Computed values

crystal, symmetry, case, functional, remark, result, experiment
Cd₁₀SeSTe₈, No. 6, -, DFT (PBE), -, electron effective mass 0.06 electron masses, -
Cu₂InGaO₄, No. 58, -, SevenNet-l3i5+D3(BJ) (machine-learned potential), -, formation energy -1.2 eV per atom, -
NbSi₃C₄, No. 156, "P(C) center (site 2 of 4), 1/16 substitution", DFT (PBE), -, substitution energy 0.1 eV, -
ordered Ga₀.₅Al₀.₅P, No. 115, "Cd(Al) center, 1/8 substitution", DFT (PBEsol), doubtful: it includes the strain energy of another functional's geometry, substitution energy 1.9 eV, -
WN, P63mc, -, DFT (PBEsol), -, volume 12 Å³ per atom, WN (P-6m2): volume = 10.23 Å³/atom (diffraction)
ZrSSe, No. 156, -, r²SCAN+D3(BJ)-ATM, -, theoretical widest gap near the Fermi level 0.940 eV; theoretical gap between filled and empty levels 0.940 eV, "ZrSSe (alloy, P-3m1): band gap = 1.32 eV (optical absorption)"
monoclinic RbTaO₃, -, "N(O) center (site 2 of 4), 4.17% N doping", DFT (PBEsol), -, net spin moment of the cell 1.001 μB; largest spin moment on one atom 0.474 μB, -
ScZrCo₂In, No. 65, -, MACE-MPA-0 (machine-learned potential), -, volume 17 Å³ per atom, -